[DFT (PBEsol)] HfTa2C3 in No. 164: density of states within about 0.4 eV of the Fermi level = 0.279 states/eV per atom
[DFT (PBEsol)] orthorhombic zinc germanium nitride in No. 33, (100) surface, 8.2 Å thick: ionization potential = 5.6 eV
[PET-MAD-S 1.6 (machine-learned potential)] Ga3AlN3P in No. 8: lowest optical phonon at the zone centre (negative if imaginary) = 109.5 cm⁻¹
[revPBE] TiSiC2 in No. 156, (11-20) surface, 8.0 Å thick (remark: doubtful: it includes the strain energy of another functional's geometry): surface energy = 1.8 J/m2
[r2SCAN meta-GGA] wurtzite GaP in P63mc, (10-10) surface, 16.8 Å film (remark: doubtful: it includes the strain energy of another functional's geometry): surface energy = 0.8 J/m2 [measured: GaP (zinc-blende, F-43m): surface energy = 1.9 J/m² ((110) face)]
[PET-OMAD-S (machine-learned potential)] TaNbN2 in No. 187: bulk modulus = 305 GPa
[DFT-LDA] CuSnO2 in No. 99, copper-site gold, 1/8 substitution (remark: doubtful): density of states within about 0.4 eV of the Fermi level = 0.410 states/eV per atom
[DFT (PBEsol)] SrHfRu4Si4 in No. 12, (010) surface, 6.2 Å thick: mean distance to the nearest neighbour = 2.469 Å, distance between the film's outermost nuclei = 4.867 Å, shortest distance between two atoms = 2.298 Å
[DFT-LDA] InGaSbAs in No. 160, (11-20) surface, 6.5 Å thick: ionization potential = 4.9 eV
[DFT (PBEsol)] Ga2AsCl in No. 31, (100) surface, 4.0 Å thick: mean distance to the nearest neighbour = 2.422 Å, distance between the film's outermost nuclei = 2.747 Å, shortest distance between two atoms = 2.393 Å
[DFT-LDA] 3R-niobium disulfide (remark: doubtful: it includes the strain energy of another functional's geometry): formation energy = -1.2 eV/atom [measured: NbS2 (phase not stated): formation enthalpy = -356 kJ/mol (298.15 K)]
[DFT (PBEsol)] In2AlSb3 in I-4m2, (100) surface, 9.1 Å film: mean distance to the nearest neighbour = 2.744 Å, distance between the film's outermost nuclei = 7.452 Å, shortest distance between two atoms = 2.654 Å
[PBE0] Ga5P3As2 in No. 160, (11-20) surface, 4.0 Å thick: calculated band gap = 3.1 eV [measured: bulk GaAs0.4P0.6 (alloy, F-43m): band gap = 2.1 eV (300 K)]
[DFT (PBE)] Ta3Ti in No. 65: lattice constant a = 3.318 Å, lattice constant b = 4.653 Å, lattice constant c = 9.338 Å, density = 13.61 g/cm³, mean distance to the nearest neighbour = 2.851 Å, shortest distance between two atoms = 2.849 Å
[ADP (force field)] TaCu in No. 166 (remark: doubtful: it relaxed to a cell whose proportions differ from the given one's by over 8%): volume = 16 Å³/atom
[DFT-LDA] cubic scandium nitride: volume = 11 Å³/atom [measured: volume = 10.94 Å³/atom (diffraction)]
[SCAN] 2H-tungsten ditelluride, sheet, layer number N = 1: electron affinity = 3.6 eV
[DFT (PBE)] TiNbSi4 in No. 38, (010) surface, 3.6 Å thick: density of states within about 0.2 eV of the Fermi level = 0.986 states/eV per atom
[PET-OMat-S+D3(BJ) (machine-learned potential)] YScN2 in No. 123: elastic constant C44 = 137.2 GPa
[PBE+D3] CdHgCl4 in No. 12, sheet, layer number N = 1: electron affinity = 4.8 eV
[HSE06@PBE] InAlSb2 in No. 5: calculated band gap = 0.8 eV
[PBE0@PBE] Tl2CdSnTe4 in No. 121, (100) surface, 13.0 Å thick: calculated smallest direct gap = 1.975 eV
[DFT (PBEsol)] Ba2Bi2O2Se3 in No. 12: electron effective mass = 0.33 m_e
[PET-OMAD-S (machine-learned potential)] WMoTe4 in No. 31, sheet, layer number N = 1 (remark: doubtful: it includes the strain energy of another functional's geometry): formation energy = -0.1 eV/atom
[HSE06@PBE] Al2GaP2As in No. 156, (11-20) surface, 7.8 Å thick: calculated smallest direct gap = 2.230 eV
[DFT (PBEsol)] Co4Pt2Ni in No. 12, (100) surface, 4.2 Å thick: density of states within about 0.2 eV of the Fermi level = 1.330 states/eV per atom, spin polarisation near the Fermi level = -72.52 %, largest spin moment on one atom = 1.944 μB
[r2SCAN meta-GGA] MnFe2Co in Imm2: magnetic moment = 2.6 μB/atom
[DFT (PBEsol)] alpha-molybdenum digermanide, germanium-site antimony (10-fold site), 6.25% Sb-doped: density of states within about 0.4 eV of the Fermi level = 0.161 states/eV per atom
[DFT (PBEsol)] GaAlAsSb in No. 160: bulk modulus = 58 GPa
[DFT-LDA] NiAs-type magnesium telluride, (10-10) surface, 18.3 Å thick: surface energy = 0.6 J/m2
[DFT (PBE)] B2 CoAl in Pm-3m, (110) surface, 22.2 Å film: density of states within about 0.2 eV of the Fermi level = 0.490 states/eV per atom
[DFT (PBEsol)] LiBeIrCu in No. 216, copper-site zinc, 1/8 substitution: density of states within about 0.4 eV of the Fermi level = 0.250 states/eV per atom